Calculated properties

We ran r²SCAN+rVV10 on Nb2CoCu (#139) and found that its formation energy is 0.09 eV per atom.

When BaZrP2 (#166) is calculated with PBEsol, the volume is 23.8 Å³ per atom.

We ran BEEF-vdW on PbCd2SSe2 (#44) (remark: doubtful) and found that its hole mass (harmonic mean over directions) is 1.341 m_e.

When Zr12In2BiSb (Fm-3) is calculated with PBEsol, the volume is 21.8 Å³ per atom.

We ran RPA@PBEsol on NbV2CrN4 (#65) (remark: doubtful: it includes the strain energy of another functional's geometry) and found that its formation energy is -0.82 eV per atom.

When Zr3Se2Te4 (P-3m1) (-0.75% biaxial strain in the (0001) plane) is calculated with rVV10, the density of states within about 0.2 eV of the Fermi level is 0.314 states/eV per atom, the energy relative to the unstrained cell is 0.858 meV/atom and the mean in-plane stress, positive in tension is -0.593 GPa.

We ran PBEsol on cubic KCdF3 and found that its volume is 16.8 Å³ per atom. In experiments on KCdF3 (Pnma), the volume is 16.13 Å³/atom (diffraction).

We ran HSE06 on MgCd8 (#139) and found that its density of states within about 0.2 eV of the Fermi level is 0.330 states/eV per atom.

When MoMg6 (#225) is calculated with EAM (force field) (remark: without LO-TO splitting), the highest zone-center phonon is 326 cm⁻¹.

When Mn2CrTiS6 (#146) is calculated with PBEsol (remark: not the ground state), the magnetic moment is 0.60 μB per atom.

When RbLaS2 (#166) is calculated with evGW@r²SCAN, the theoretical smallest direct gap is 4.883 eV.

When CoPt2Al2 (#44) is calculated with PET-OMat-S (machine-learned potential), the shear modulus (Hill average) is 71.32 GPa, the Young's modulus (Hill average) is 187.7 GPa, the Poisson's ratio (Hill average) is 0.316, the longitudinal speed of sound in a polycrystal is 4.731 km/s, the transverse speed of sound in a polycrystal is 2.454 km/s and the elastic Debye temperature is 338.4 K.

We ran PET-MAD-S 1.6 (machine-learned potential) on Cu2ZnGeTe4 (#40) (+0.75% [010] uniaxial strain) and found that its volume is 27.4 Å³ per atom.

We ran r2SCAN on Cu3ZnTe4 (#215) and found that its formation energy is -0.12 eV per atom.

When 2H-InAs is calculated with PET-OMat-S+D3(BJ) (machine-learned potential), the elastic constant C44 is 20.99 GPa, the Poisson's ratio (Hill average) is 0.298, the Vickers hardness (empirical estimate) is 3.718 GPa, the longitudinal speed of sound in a polycrystal is 3.940 km/s, the transverse speed of sound in a polycrystal is 2.115 km/s and the elastic Debye temperature is 229.9 K. In the lab, InAs (F-43m) shows a Poisson's ratio of 0.3, a microindentation hardness of 380 kgf/mm², a longitudinal speed of sound of 4.2 km/s and a transverse speed of sound of 2.35 km/s. In the lab, InAs (sphalerite, F-43m) shows a Debye temperature of 249 K (0 K).

When In2Ga2NSb3 (R-3m) is calculated with SevenNet-0 (machine-learned potential) (remark: without LO-TO splitting), the highest zone-center phonon is 134 cm⁻¹.

When CsCuAs (#12) (-1.5% equibiaxial strain in (100)) is calculated with r²SCAN+D3(BJ), the density of states within about 0.2 eV of the Fermi level is 0.607 states/eV per atom.

We ran PET-OMat-S (machine-learned potential) on Ni2Pd2Sn3 (#38) (remark: without LO-TO splitting) and found that its highest zone-center phonon is 211 cm⁻¹.

We ran PBEsol on Ba2AlNbO6 (Fm-3m) (remark: without LO-TO splitting) and found that its highest zone-center phonon is 760 cm⁻¹.

We ran PET-OMat-S (machine-learned potential) on ZrCo6Sn4Si2 (#187) and found that its formation energy is -0.20 eV per atom.

We ran r2SCAN on Ti5MoFe6 (#71) (remark: doubtful) and found that its theoretical band gap is 0.00 eV.

When AuCl3 (#14) (+3% biaxial strain parallel to (001), zero out-of-plane strain) is calculated with r²SCAN+D3(BJ) (remark: doubtful), the hole mass (harmonic mean over directions) is 2.622 m_e.

We ran r2SCAN on Cs2CrF5 (#123) and found that its magnetic moment is 0.00 μB per atom.

When Cs2LiRhF6 (#164) is calculated with PET-MAD-S 1.6 (machine-learned potential) (remark: without LO-TO splitting), the highest zone-center phonon is 543 cm⁻¹.